Calculated properties

CuAgHgSiS4 [I-4]
functional: r²SCAN
directionally averaged hole effective mass (harmonic mean): 0.438 m0
Hill-averaged shear modulus GH: 22.22 GPa
aggregate Young's modulus Y (VRH): 60.43 GPa
mixing energy relative to Ag2HgSiS4 and Cu2HgSiS4 in the I-42m structure: 1.634 meV per atom
Poisson's ratio (Hill): 0.360
longitudinal wave velocity of the polycrystalline aggregate: 4.373 km s⁻¹

tetragonal ordered NaIn0.5Ga0.5S2 [#82]
functional: HSE
directionally averaged hole effective mass (harmonic mean): 0.714 m0

tetragonal K2Ba2Hg2BiSb [#115]
functional: r²SCAN
directionally averaged hole effective mass (harmonic mean): 0.327 m0
mixing energy relative to KBaHgBi and KBaHgSb in the F-43m structure: 0.125 meV per atom

tetragonal VGeO4 [#109]
functional: optB88-vdW+U
directionally averaged hole effective mass (harmonic mean): 1.511 m0
largest atomic spin magnetic moment: 1.027 μB

Ba2MgF6 [I4/mmm]
functional: GGA-PBEsol
remark: doubtful
directionally averaged hole effective mass (harmonic mean): 2.350 m0

tetragonal CsLiCdTe2 [#119]
functional: r²SCAN
directionally averaged hole effective mass (harmonic mean): 0.536 m0
Hill-averaged shear modulus GH: 11.96 GPa
aggregate Young's modulus Y (VRH): 29.81 GPa
c11: 44.21 GPa
c12: 7.26 GPa
c13: 11.54 GPa

orthorhombic ZnP2 [#33]
functional: r2SCAN+D3(BJ)
directionally averaged hole effective mass (harmonic mean): 0.405 m0
experiment: ZnP2 (P21/c): hole mass 4.27 m_e (along a, exciton reflectivity and transmission spectra)

trigonal RbLiPbCl6 [#149]
functional: GGA-PBEsol
remark: doubtful
directionally averaged hole effective mass (harmonic mean): 2.596 m0